{"compound": "AgPtAu2", "space_group": "P-6m2, #187", "method": "DFT (LDA)", "formation energy [eV per atom]": 0.0}
{"compound": "Bi4MnGa7O18", "space_group": "P2, #3", "method": "PBE+U", "mean atomic volume [A^3/atom]": 14}
{"compound": "CoNi2Al3", "space_group": "P4/mmm", "system": "-1% biaxial strain in the (001) plane", "method": "WC", "net spin moment [μB/atom]": 0.0}
{"compound": "Si3N2O3", "space_group": "Cmc21, #36", "system": "using the Ge3N2O3 cell parameters", "method": "DFT (LDA)", "effective mass of electrons [m_0]": 0.60}
{"compound": "SnSiO4", "space_group": "P2, #3", "system": "using the TiSiO4 cell parameters", "method": "DFT-PBEsol", "avg. NN distance rNN [Å]": 1.721, "average distance from the Sn site to its 4 nearest neighbors [Å]": 1.935}
{"compound": "rhombohedral perovskite BiAlO3", "system": "sheared by +3.6% between the [0001] and [1-100] axes", "method": "DFT-PBE", "energy difference ΔE with respect to the unstrained lattice [meV atom⁻¹]": 2.523, "shear stress σs [GPa]": 1.978}
{"compound": "Sc4ZnPb", "space_group": "P-6m2, #187", "method": "SevenNet-0 (machine-learned potential)", "remark": "without LO-TO splitting", "highest phonon wavenumber at q = 0 (without LO–TO splitting) [1/cm]": 200}
{"compound": "Ti2SSe3", "system": "nanosheet, uniaxial strain of -1.5% in the sheet plane, transverse to the shortest primitive vector", "method": "DFT-PBE", "remark": "doubtful", "average DOS within approximately ±0.2 eV of the Fermi level [states/eV per atom]": 0.271}
{"compound": "Sb2STe2", "system": "nanosheet, in-plane εxx = εyy = +1.5%", "method": "LAK", "remark": "doubtful", "ionisation energy [eV]": 6.2}
{"compound": "MgCd2ZnS4", "space_group": "R3m, #160", "method": "DFT-r2SCAN", "formation energy [eV per atom]": -1.0}
{"compound": "Fe2Co", "space_group": "I4/mmm, #139", "method": "DFT-r2SCAN", "remark": "not the ground state", "average DOS within approximately ±0.2 eV of the Fermi level [states/eV per atom]": 0.884, "mean Fermi velocity ⟨vF⟩ [10⁵ m/s]": 3.558, "spin polarization near EF [%]": -72.18, "maximum atom-resolved spin moment [μ_B]": 2.704}
{"compound": "Ru2Ni", "space_group": "Fm-3m", "system": "on the lattice of Fe2Ni", "method": "DFT-r2SCAN", "average DOS within approximately ±0.2 eV of the Fermi level [states/eV per atom]": 1.457, "mean Fermi velocity ⟨vF⟩ [10⁵ m/s]": 3.918, "maximum atom-resolved spin moment [μ_B]": 0.000}
{"compound": "NiPd", "space_group": "P63/mmc, #194", "method": "EAM (force field)", "C44 [GPa]": 34.61, "Hill-averaged Poisson ratio": 0.365, "isotropic aggregate VP [km s⁻¹]": 4.425, "polycrystalline shear wave velocity [km s⁻¹]": 2.037, "elastic-constant Debye temperature TD [K]": 289.1}
{"compound": "Ge2ZrTiO6", "space_group": "P4/mmm", "method": "SevenNet-l3i5 (machine-learned potential)", "mean atomic volume [A^3/atom]": 13}
{"compound": "CaCu5-type LaCo5", "space_group": "P6/mmm, #191", "measured": "volume = 14.96 Å³/atom (diffraction)", "method": "DFT-r2SCAN", "mean atomic volume [A^3/atom]": 15}
{"compound": "Ru6MoSi6", "space_group": "P6/mmm, #191", "method": "PET-OMat-S (machine-learned potential)", "formation energy [eV per atom]": -0.2}
{"compound": "GeHfCSn", "space_group": "P3m1, #156", "method": "DFT-PBEsol", "formation energy [eV per atom]": 0.4}
{"compound": "monoclinic zirconia", "system": "(001)-plane biaxial strain: +2.25%", "measured": "unstrained ZrO2 (monoclinic, P21/c): smallest direct gap = 5.3 eV (electron energy loss spectroscopy)", "method": "DFT (LDA)", "calculated Eg^dir [eV]": 3.552}
{"compound": "behierite (BTaO4)", "method": "DFT-PBEsol", "compression modulus [GPa]": 291}
{"compound": "iron diantimonide (FeSb2)", "space_group": "I4/mcm, #140", "measured": "FeSb2 (Pnnm): band gap = 0.05 eV", "method": "optB86b-vdW", "calculated band gap [eV]": 0.0}
{"compound": "EuErLuO4", "space_group": "Pnma", "method": "PBE+U", "formation energy [eV per atom]": -3.8}
{"compound": "MoSTe", "space_group": "R3m", "system": "-1% uniaxial strain along [1-100]", "method": "r2SCAN+D3(BJ)", "mean atomic volume [A^3/atom]": 21}
{"compound": "TaWCN", "space_group": "P31m, #157", "method": "PET-OMAD-S (machine-learned potential)", "compression modulus [GPa]": 343}
{"compound": "ZrHf2Nb2N5", "space_group": "Imm2", "method": "DFT-PBE", "average DOS within approximately ±0.2 eV of the Fermi level [states/eV per atom]": 0.398}
{"compound": "KInP2S7", "space_group": "C2, #5", "measured": "volume = 24.74 Å³/atom (diffraction)", "method": "DFT-PBEsol", "mean atomic volume [A^3/atom]": 25}
{"compound": "CdHgSTe", "space_group": "P3m1, #156", "method": "Stillinger-Weber (force field)", "VRH shear modulus G [GPa]": 20.67, "Young's modulus (Voigt–Reuss–Hill average) [GPa]": 54.63, "C11 [GPa]": 78.80, "C12 [GPa]": 39.48, "C13 [GPa]": 34.36, "C33 [GPa]": 85.63}
{"compound": "HfPtS4", "space_group": "P2/m, #10", "system": "(100)-plane biaxial strain: -1.5%", "method": "HSE06@PBE", "calculated Eg^dir [eV]": 1.800}
{"compound": "tetragonal lanthanum oxychloride", "space_group": "P4/nmm, #129", "system": "(100)-plane biaxial strain: +1.5%", "method": "DFT-PBE", "energy difference ΔE with respect to the unstrained lattice [meV atom⁻¹]": 2.889, "mean in-plane normal stress in the tension-positive convention [GPa]": 1.630}
{"compound": "Y2ScInN4", "space_group": "Pmmm, #47", "method": "DFT-PBE", "compression modulus [GPa]": 162}
{"compound": "Pd2GeSi", "space_group": "Pmn21, #31", "method": "DFT-PBE", "calculated band gap [eV]": 0.0}
{"compound": "TaNbP2", "space_group": "Pmm2, #25", "system": "uniaxial [010] strain of +1.6%, laterally clamped", "method": "DFT-PBE", "average DOS within approximately ±0.2 eV of the Fermi level [states/eV per atom]": 0.173, "energy difference ΔE with respect to the unstrained lattice [meV atom⁻¹]": 4.920, "longitudinal stress in uniaxial tension (+) or compression (−) [GPa]": 6.208}
{"compound": "TaZrN2", "space_group": "P-6m2, #187", "method": "PET-MAD-S 1.6 (machine-learned potential)", "mean atomic volume [A^3/atom]": 11}